At the SevenNet-0 (machine-learned potential) level, BaPbHfSnO₆ [I4̄, no. 82] (remark: doubtful: the cell and its end members may not have kept one structure) shows an alloy formation enthalpy from the I4̄2m parent compounds BaPbHf₂O₆ and BaPbSn₂O₆ of -14.17 meV atom⁻¹. At the MACE-MPA-0+D3(BJ) (machine-learned potential) level, a sheet of InGaSSe [R3m] (1 layer) shows a cleavage energy of 0.3 J/m². At the HSE06@PBE level, a neutral Te-on-Se antisite defect (site 1 of 2) in a sheet of MoSeTe (simulation box of 36 atoms) (remark: doubtful) shows a calculated width of the largest electronic gap close to EF of 0.466 eV and a calculated occupied-unoccupied gap of 0.466 eV. At the CHGNet 0.3.0 (machine-learned potential) level, TiVO₄ [I4̄m2, no. 119] (remark: without LO-TO splitting) shows a highest-frequency Γ mode without LO–TO splitting of 473 1/cm. According to r²SCANh, a neutral P-on-Al antisite defect (site 3 of 4) in In₂Al₄NP₅ [P1, no. 1] (simulation box of 24 atoms) has a calculated width of the largest electronic gap close to EF of 0.419 eV, a calculated occupied-unoccupied gap of 0.000 eV, a total spin magnetic moment of the cell of 0.000 μB and a maximum local spin moment of 0.000 μB. According to LDA, the neutral O self-interstitial in ordered W₀.₅Mo₀.₅O₂ [P6̄m2, no. 187] (pure-element reservoirs, 24-atom supercell) (remark: doubtful: it includes the strain energy of another functional's geometry) has a formation energy E_f of 2.0 eV. At the optB88-vdW level, O3-type NaCrS₂ shows a maximum local spin moment of 2.966 μB. When NaCrS2 (R-3m) is measured, the ordered moment is 3 μB (O3-type layered, rhombohedral, for Cr, quoted experimental value). At the PBE level, Rb substituting for Ba in Ba2NaOsO6 [Fm-3m] (1 in 8) (remark: doubtful) shows a D(E) averaged from about 0.4 eV below to about 0.4 eV above EF of 0.343 states/eV per atom and a total spin magnetic moment of the cell of 0.000 μB. At the r2SCAN level, Hf4C3N [Pm-3m] (remark: doubtful: it includes the strain energy of another functional's geometry) shows an alloy formation enthalpy from the Fm3̄m parent compounds HfN and HfC of -66.29 meV atom⁻¹. At the PET-OMat-S+D3(BJ) (machine-learned potential) level, zinc-blende CdSe shows a volume per atom of 29 Å³ per atom. Experiment gives CdSe (P63mc) a volume of 28.05 Å³/atom (diffraction). At the PET-OMAD-S (machine-learned potential) level, a (001)-oriented surface of SnSe₂ [Fd3̄m, no. 227] (8.3 Å thin film) shows a surface energy per unit area of 0.3 J/m². At the r²SCAN+rVV10 level, a Sn-for-Bi substitution (site 1 of 2) in ScBi₂AlO₆ [R3, no. 146] (1 in every 6 substituted) shows a maximum local spin moment of 0.165 μB. At the PBEsol level, an As-for-Si substitution (site 1 of 4) in ZrTiPd₂Si₄ [Pm, no. 6] (1 in every 16 substituted) shows a substitution energy E_sub of 0.0 eV. According to PBE+D3(BJ), a sheet of InAlS3 [Cm] (3 layers) (remark: doubtful) has a me* of 0.44 m_e. According to PBEsol, a (010)-oriented surface of InGaPAs [Cm, no. 8] (6.1 Å thin film) has an ionization potential of 5.1 eV. At the PBEsol level, a (110)-oriented surface of ZrTiGe₂Si₂ [F222, no. 22] (4.4 Å thin film) shows a D(E) averaged from about 0.2 eV below to about 0.2 eV above EF of 0.470 states/eV per atom. According to r2SCAN, a neutral N interstitial in Mo3CrN4 [P-3m1] (32-atom cell, from the pure elements) (remark: doubtful: it includes the strain energy of another functional's geometry) has a formation energy E_f of 1.7 eV. At the r2SCAN level, a (010)-oriented surface of MoGeSi [Fdd2, no. 43] (8.8 Å thin film) shows an average nearest-neighbor distance of 2.491 Å, a distance between the top and bottom atomic planes of the slab of 7.024 Å and a shortest interatomic distance d_min of 2.419 Å. At the PBEsol level, CrAs [Pnma, no. 62] shows a net magnetic moment μ of 1.1 Bohr magnetons per atom. In the lab, CrAs (zincblende, F-43m) shows a saturation moment per atom of 1.5 μB (film, 300 K, epitaxial on GaAs(001), field in plane, SQUID magnetometry). At the PBEsol level, In₂NP [R3m, no. 160] shows a volume per atom of 20 Å³ per atom. At the PBE level, the (110) surface of NiCuAl2 [P4/mmm] (8.2 Å film) shows an electron work function of 4.8 eV. According to rVV10, a sheet of NbWTe4 [Cm] (3 layers) has an average nearest-neighbor distance of 2.778 Å, a z_max − z_min of the atomic positions of 17.86 Å and an average layer-to-layer distance of 7.006 Å. According to PET-OMAD-S+D3(BJ) (machine-learned potential), a (110)-oriented surface of InN [F4̄3m, no. 216] (8.8 Å thin film) has a surface energy per unit area of 1.8 J/m². At the PW91 level, a P-for-Si substitution (site 4 of 4) in SnGe₇Si₄ [Cm, no. 8] (25% P doping) shows a calculated occupied-unoccupied gap of 0.000 eV. According to PBE, the (001) surface of CsI3 [Pnma] (10.5 Å film) has an electron affinity χ of 4.1 eV. At the PBEsol level, FeTeO₄F [C2/c, no. 15] (remark: not the ground state) shows a cell length a of 7.872 Å, a cell length c of 7.721 Å, a mass per unit volume of 4.456 g/cc, an average nearest-neighbor distance of 1.874 Å, a cell angle beta (conventional cell) of 120.3 deg and an avg. distance from Te to its 4 NNs of 1.836 Å. At the SevenNet-l3i5 (machine-learned potential) level, a N-for-O substitution (next to 3 Mg and 3 Zn) in ordered Mg₀.₇₅Zn₀.₂₅O [P2₁/m, no. 11] (1 in every 16 substituted) shows a substitution energy E_sub of 4.5 eV. At the PBE level, a (112̄0)-oriented surface of ordered Sc₀.₅Al₀.₅N [P3m1, no. 156] (5.0 Å thin film) shows a surface energy per unit area of 1.5 J/m². According to PBEsol, a (010)-oriented surface of monoclinic NaOH [P2₁/m, no. 11] (5.1 Å thin film) has a calculated energy gap of 2.5 eV. According to PBE, ordered Cd₀.₂₅Hg₀.₇₅Te [P4̄3m, no. 215] has a mass per unit volume of 6.920 g/cc, an average nearest-neighbor distance of 2.875 Å, a cell length a of 6.648 Å, an avg. distance from Cd to its 4 NNs of 2.872 Å and an avg. distance from Hg to its 4 NNs of 2.881 Å. According to r2SCAN, InGa₂AlSbAs₃ [Cm, no. 8] has an E_form of -0.4 eV atom⁻¹. At the PBE level, the (100) surface of WMoN2 [Imm2] (7.1 Å film) (remark: doubtful: it includes the strain energy of another functional's geometry) shows a surface energy per unit area of 1.9 J/m².